Calculated properties

| Formula | Space group | Theory | Remark | Volume [Å³/atom] | experimental value |
|---|---|---|---|---|---|
| monoclinic TaNbO<sub>5</sub> | Cm | r²SCAN | doubtful: it relaxed to a cell whose proportions differ from the given one's by over 8% | 17.3 | - |
| tetragonal WPt<sub>3</sub>Cu<sub>2</sub> | P4/mmm | r²SCAN | - | 14.1 | - |
| orthorhombic Ta<sub>4</sub>ReWMn<sub>2</sub> | Pmm2 | BEEF-vdW | - | 15.7 | - |
| quaternary Heusler MnRhCoSn | - | PET-OMat-S (machine-learned potential) | - | 14.7 | - |
| orthorhombic SrYAu<sub>2</sub>Al<sub>2</sub> | Pmn2<sub>1</sub> | MACE-MPA-0 (machine-learned potential) | - | 22.5 | - |
| 1T-platinum(IV) sulfide | - | SCAN+rVV10 | - | 18.9 | volume = 18.26 Å³/atom (diffraction) |
| tetragonal U<sub>2</sub>N<sub>2</sub>Te | I4/mmm | MACE-MPA-0 (machine-learned potential) | - | 18.6 | volume = 19.73 Å³/atom (diffraction) |
| orthorhombic ordered Zr<sub>0.5</sub>Ti<sub>0.5</sub>GeO<sub>4</sub> | Cmm2 | r²SCAN | - | 10.5 | - |